{"formula": "NiAs-type CrTe", "sg": "P63/mmc", "xc": "DFT-PBE", "density of states within about 0.2 eV of the Fermi energy [states/eV per atom]": 0.558, "⟨vF⟩ [10⁵ m/s]": 3.750, "spin polarization ratio near the Fermi energy [%]": 41.73, "highest spin moment of any atom [μB]": 3.361, "observed": "ordered moment = 2.45 μB (NiAs type, for Cr)"}
{"formula": "rocksalt InP", "sg": "Fm-3m, cubic", "xc": "DFT (LDA)", "density of states within about 0.2 eV of the Fermi energy [states/eV per atom]": 0.533, "⟨vF⟩ [10⁵ m/s]": 7.581}
{"formula": "hexagonal In2Tl", "sg": "P6/mmm, hexagonal", "xc": "vdW-DF-cx", "density of states within about 0.2 eV of the Fermi energy [states/eV per atom]": 0.475, "⟨vF⟩ [10⁵ m/s]": 10.63}
{"formula": "rhombohedral Fe6Ge4Li", "sg": "R-3m, rhombohedral", "case": "ε_biax = -1.5% in the (0001) plane", "xc": "DFT-PBEsol", "highest spin moment of any atom [μB]": 1.591, "average in-plane stress (σxx + σyy)/2 (tensile > 0) [GPa]": -6.302}
{"formula": "Na2CoGeO4", "sg": "Pmn21", "xc": "SevenNet-l3i5 (machine-learned potential)", "average volume per atom [Å³/atom]": 13.8, "observed": "Na2CoGeO4 (Pc): volume = 13.38 Å³/atom (diffraction)"}
{"formula": "tetragonal O3PbTi", "sg": "P4mm, tetragonal", "case": "ε_biax = -2% in the (001) plane", "xc": "DFT-r2SCAN", "computed electronic band gap [eV]": 2.29}
{"formula": "Ga5PAs4", "sg": "R3m", "xc": "PET-MAD-S 1.6 (machine-learned potential)", "enthalpy of formation [eV atom⁻¹]": -0.45}
{"formula": "rocksalt HNa", "xc": "DFT-r2SCAN", "average volume per atom [Å³/atom]": 13.8, "observed": "volume = 14.53 Å³/atom (diffraction)"}
{"formula": "RbKSn2O3", "sg": "R-3m", "case": "-0.5% biaxial strain in the (0001) plane", "xc": "SevenNet-0+D3(BJ) (machine-learned potential)", "remark": "without LO-TO splitting", "maximum zone-center phonon frequency (no LO-TO splitting) [cm^-1]": 619}
{"formula": "tetragonal Hf3O8Sn", "sg": "P-4m2, tetragonal", "case": "at 6 GPa", "xc": "DFT-PBEsol", "conduction-band effective mass [m₀]": 0.44}
{"formula": "γ-Ge3N4", "sg": "Fd-3m", "xc": "DFT-PBEsol", "lattice parameter a [Å]": 8.231, "ρ [g/cc]": 6.524, "⟨dNN⟩ [Å]": 1.925, "d_min(N–first shell) [Å]": 1.898, "longest N bond length in the first coordination shell [Å]": 1.993, "observed": "a = 8.213 Å (powder, X-ray diffraction), density = 6.57 g/cm³ (γ, spinel)"}
{"formula": "trigonal Au3RbSe2", "sg": "P-3m1, trigonal", "case": "ε_biax = +3.6% in the (0001) plane", "xc": "LDA+SOC", "computed direct band gap [eV]": 1.570}
{"formula": "rhombohedral MgOS", "sg": "R3m, rhombohedral", "case": "under biaxial strain of +1.6% in the (0001) plane, other dimensions fixed", "xc": "DFT-HSE06", "computed direct band gap [eV]": 0.742}
{"formula": "rhombohedral AlGaIn2O6", "sg": "R3, rhombohedral", "xc": "SevenNet-0 (machine-learned potential)", "bulk modulus K [GPa]": 156}
{"formula": "delta2-MoN", "case": "under biaxial strain of +2.25% in the (0001) plane, other dimensions fixed", "xc": "DFT-r2SCAN", "density of states within about 0.2 eV of the Fermi energy [states/eV per atom]": 0.482, "⟨vF⟩ [10⁵ m/s]": 6.836, "strain energy [meV/atom]": 24.14, "average in-plane stress (σxx + σyy)/2 (tensile > 0) [GPa]": 16.31}
{"formula": "La2PtAlPb2", "sg": "Imm2", "xc": "DFT-r2SCAN", "remark": "doubtful: it includes the strain energy of another functional's geometry", "enthalpy of formation [eV atom⁻¹]": -0.70}